Simulation summary

Calculations on MnNiF6 [#148] (temperature: 300) with HSE06 (remark: without scattering by spins) yield a lattice thermal conductivity in its best direction at 300 K by the Boltzmann equation in HSE06 of 7.16 W/(m K), a mean lattice thermal conductivity with one isotope of each element at 300 K by the Boltzmann equation in HSE06 of 5.76 W/(m K), a lattice thermal conductivity along a at 300 K by the Boltzmann equation in HSE06 of 5.05 W/(m K), a lattice thermal conductivity along b at 300 K by the Boltzmann equation in HSE06 of 5.05 W/(m K) and a lattice thermal conductivity along c at 300 K by the Boltzmann equation in HSE06 of 7.16 W/(m K). With HSE06, we obtain for IrRhSe3 [#14] a computed band gap of 0.7 eV. With r2SCAN, from the Fermi surface, we obtain for In3S4 [R-3m] a mean plasma frequency of 3.37 eV. With r2SCAN, we obtain for VTa2N5(110) surface [#63] an ionization potential of 5.8 eV. With r2SCAN, we obtain for Ba3Ca5Mg2NiPt [Imm2] a density of 3.66 g/cm³, an energy above competing phases of 77 meV/atom, a cohesive energy of 2.72 eV/atom and a states at Fermi level of 0.79 per eV per atom. Calculations on Ga2LuLaBa2O8(021) surface [#4] with r2SCAN yield a surface energy of 1.0 J/m². With r2SCAN+U, we obtain for PdNiMgO4 [#10] a computed least direct gap of 2.03 eV. Measurements on V2CdO4 (Fd-3m) find a volume of 11.74 Å³/atom (diffraction). With r2SCAN+U, we obtain for V2CdO4 [#88] a volume of 12 Å³ per atom. With r2SCAN, we obtain for Re2BaSi2 [#70] a computed band gap of 0.0 eV. With r2SCAN, we obtain for Ti2Mg2XeF14 [#2] a net magnetic moment of 0.0 μB per atom. Calculations on SnPd3O8 [#31] with HSE06 yield a computed least direct gap of 1.60 eV. Calculations on LiCrSe2O6 [#143] with r2SCAN+U yield a density of 4.09 g/cm³ and an energy above competing phases of 52 meV/atom. With Meep, on r2SCAN, we obtain for Ni8Mg3Dy [#160] a wire-grid extinction ratio at 193 nm of 10.5 dB and a wire-grid transmittance at 193 nm of 26 %. Calculations on WAlGe [C2/c] with r2SCAN yield a formation energy of 0.0 eV per atom. Calculations on In4Cs4O7 [#5] with DD-r2SCANH with spin-orbit coupling yield a computed band gap of 3.7 eV. With HSE06, we obtain for TiAlLa3Te7 [#173] a computed band gap of 1.3 eV. Calculations on KNiO2 [I-42d] with harmonic phonons (r2SCAN+U, with PBEsol+U's Born charges) yield a lowest optical phonon at Γ (negative if imaginary) by r2SCAN+U of 101 cm⁻¹, a highest phonon at Γ without the LO shift by r2SCAN+U of 706 cm⁻¹, a lowest phonon among the waves that double the cell (negative if imaginary) by r2SCAN+U of -46 cm⁻¹, a most imaginary phonon (negative, or 0 if there is none) by r2SCAN+U of -46 cm⁻¹ and a top of the phonon spectrum by r2SCAN+U of 711 cm⁻¹. With r2SCAN+U, we obtain for Pt4Cu5O9 [#121] a bulk modulus of 178 GPa. Calculations on Al3GaZn3 [#148] with r2SCAN yield a density of 5.31 g/cm³, an energy above competing phases of 53 meV/atom, a cohesive energy of 2.52 eV/atom and a states at Fermi level of 0.32 per eV per atom. With r2SCAN, we obtain for SnRu4Zr2Ge [#166] a computed band gap of 0.0 eV. Calculations on the (001) surface of Cu2MgGeTe4 [I-42m] with r2SCAN+rVV10 (remark: may be polar) yield a surface energy of 0.9 J/m². Calculations on AgScSe2 [P-3m1] (temperature: 300, carriers: holes, doping: 19) with r2SCAN yield a ratio of the best axis's peak power factor with holes at 300 K by AMSET to the worst axis's at that doping of 1.8, a peak figure of merit with holes at 300 K for an assumed lattice of 0.08, a holes' deformation potential of 2.2 eV, an electronic permittivity, as AMSET was given it of 10.2 and a static permittivity, as AMSET was given it of 23.4. Calculations on TlAg2NbSe4 [I-42m] with HSE06+D3 yield a computed band gap of 0.8 eV. With r2SCAN, we obtain for Li5AgIn4Al2Te12 [C2] a formation energy of -0.7 eV per atom. With r2SCAN, we obtain for NbGeAs [#129] a density of 7.82 g/cm³, an energy above competing phases of 22 meV/atom, a cohesive energy of 4.90 eV/atom and a states at Fermi level of 0.31 per eV per atom. Calculations on SnZn2SiN4(123) surface [#82] with r2SCAN (remark: may be polar) yield a surface energy of 2.2 J/m². Calculations on TiYBaN3 [#15] with HSEsol yield a net magnetic moment of 0.0 μB per atom. With r2SCAN, we obtain for AlRu2P [#4] a volume of 13 Å³ per atom. Calculations on GaInMgTe2Se2 [#5] with r2SCAN yield a net magnetic moment of 0.0 μB per atom. Calculations on the (310) surface of Cs2GeO3 [Cmcm] with r2SCAN (remark: perhaps lowered by a distortion) yield a surface energy of 0.2 J/m². With Boltzmann equation in r2SCAN, with Y's mass set to 175, we obtain for LaYB2O6 [#14] (temperature: 300, mass of: Y, mass: 175.0) a lattice thermal conductivity in its best direction at 300 K by the Boltzmann equation in r2SCAN, with one element's mass changed of 1.64 W/(m K), a lattice thermal conductivity in its worst direction at 300 K by the Boltzmann equation in r2SCAN, with one element's mass changed of 1.35 W/(m K), a ratio of the best direction's lattice thermal conductivity to the worst's at 300 K by the Boltzmann equation in r2SCAN, with one element's mass changed of 1.22, a mean width of the phonons, as a share of their frequency, at 300 K by the Boltzmann equation in r2SCAN, with one element's mass changed of 3.50 %, a share of the lattice thermal conductivity that is tunnelling between modes at 300 K by the Boltzmann equation in r2SCAN, with one element's mass changed of 29.00 % and a share of the heat-carrying phonons' scattering that is by four-phonon collisions at 300 K by the Boltzmann equation in r2SCAN, with one element's mass changed of 15.4 %. Calculations on Al3BN4 [Pmn21] (temperature: 300, grain: 20) with HSE06 yield a lattice thermal conductivity along c at 300 K by the Boltzmann equation in HSE06 of 125.85 W/(m K).